Computed values

[r2SCAN+rVV10] Zr3ON (C2/m, monoclinic), no spin: volume = 14.3 A^3/atom
[r2SCAN+rVV10] Y2PdSe (Cmcm): volume = 23.1 A^3/atom
[r²SCAN] Cu3NaS3 (R-3m, rhombohedral), no spin: volume = 19.5 A^3/atom
[HSE06] ZnCu2SiTe2Se2 (C2, monoclinic): volume = 24.1 A^3/atom
[r²SCAN] ErYAl2O6 (Pmc21): volume = 10.1 A^3/atom
[r²SCAN] columbite iron(II) niobate: volume = 11.4 A^3/atom; vs experiment: volume 11.47 Å³/atom (diffraction)
[r²SCAN] Co2Dy3Ge4 (C2/m, monoclinic): volume = 18.6 A^3/atom
[r²SCAN] Zr2Ge (I4/mcm, tetragonal): volume = 20.0 A^3/atom